r2SCAN run on ThNi2H2 (P6/mmm, #191) finished: volume = 11.3 Å³/atom; vs observed: volume 10.25 Å³/atom (diffraction)